DFT results

formula  symmetry  system  expt.  theory  calculated band gap [eV]
V2ZrCN2(11-20) slab  P3m1  9.1 Å thick film  -  r2SCAN meta-GGA  0.0
LiNbO3-type TaLiO3  -  -  band gap 4.7 eV  DFT (PBE)  3.7
stishovite (SiO2)  -  -  optical gap 8.75 eV (single crystal, 290 K, optical absorption threshold)  rVV10  5.1
ordered Ge0.75Si0.25(11-20) slab  P3m1  slab thickness 8.0 Å, H-passivated  -  HSE06 hybrid DFT  2.1